First-principles data

| Compound | Space group | Case | Functional | Remark | ΔHf [eV per atom] | experimental value |
|---|---|---|---|---|---|---|
| HfSSe | - | free-standing 2D crystal | PBEsol | doubtful: it includes the strain energy of another functional's geometry | -1.4 | - |
| alpha-quartz BeF2 | - | - | PBEsol | - | -3.3 | formation enthalpy = -1026.8 kJ/mol (quartz type, 298 K) |
| W3Mn3B4 | #38 | - | LAK | doubtful: it includes the strain energy of another functional's geometry | -0.3 | - |
| Zr3Si3N8 | #146 | - | r2SCAN+rVV10 | doubtful: it includes the strain energy of another functional's geometry | -1.4 | - |
| TiSnSi2O8 | C2 | - | rSCAN | doubtful: it includes the strain energy of another functional's geometry | -2.6 | - |
| Al2B3N4P | #44 | - | revTPSS | doubtful: it includes the strain energy of another functional's geometry | -0.8 | - |
| HfZrGe2O8 | #119 | - | PBEsol | - | -2.6 | - |
| Al2Ge4O11 | P-1 | - | r2SCAN+D3(BJ) | - | -2.2 | - |
| W2MoCrN4 | #8 | - | PET-OMat-S (machine-learned potential) | - | -0.4 | - |
| TiRu2Ag | #225 | - | PBE | - | 0.1 | - |
| Hf2SiN4 | Cc | - | SevenNet-0 (machine-learned potential) | - | -1.4 | - |
| PbGeSe3 | #160 | - | TPSS | doubtful: it includes the strain energy of another functional's geometry | -0.2 | - |
| Sn2Cd4Se3Te3 | #156 | - | PET-OMAD-S (machine-learned potential) | - | -0.3 | - |
| ScGa2AlO6 | R3 | R3 order with 54% unlike pairs | PBE | - | -2.5 | - |
| BaPbSn2O6 | Imm2 | - | MACE-MPA-0 (machine-learned potential) | - | -1.9 | - |
| Cd4SSe2Te | #156 | - | PBEsol | - | -0.5 | - |
| Hg2PCl | #156 | - | LDA | - | -0.2 | - |
| NaCl-type CdS | - | - | LDA | - | -0.7 | CdS (α, wurtzite, P63mc): formation enthalpy = -34.5 kcal/mol (298 K) |
| PaN | P63mc | - | PBEsol | - | -1.2 | - |
| SnZrS3 | #160 | - | SevenNet-l3i5 (machine-learned potential) | - | -1.0 | - |
| In6PSb5 | #115 | - | PBEsol | doubtful: it includes the strain energy of another functional's geometry | -0.1 | - |
| Sr2ScTaO6 | #123 | - | PBE | - | -3.1 | - |
| HgBe4Te5 | #82 | - | PET-OMat-S (machine-learned potential) | - | -0.3 | - |
| Cu2SSe | #156 | - | PBEsol | - | -0.2 | - |
| GaAlS3 | #167 | - | PBEsol+D3(BJ) | doubtful: it includes the strain energy of another functional's geometry | -0.9 | - |
| InAlAsSb | #25 | - | PBE | doubtful: it includes the strain energy of another functional's geometry | -0.2 | - |
| In4PbSiP4 | Amm2 | - | PBEsol | - | 0.1 | - |
| YBiAl2O6 | #164 | - | r2SCAN | - | -2.9 | - |
| Ge2Bi2Te5 | #8 | - | PET-OMat-S (machine-learned potential) | - | -0.1 | Ge2Bi2Te5 (P-3m1): formation enthalpy = -210 kJ/mol, or -0.2418 eV/atom (powder, 298 K, EMF of concentration cells) |
| Sn2LaTaO6 | #25 | - | SevenNet-0 (machine-learned potential) | - | -2.3 | - |
| Sn5SeTe4 | #12 | - | PET-OMat-S (machine-learned potential) | - | -0.3 | - |
| PbNiAsO4 | #2 | - | PBE+U | - | -1.4 | - |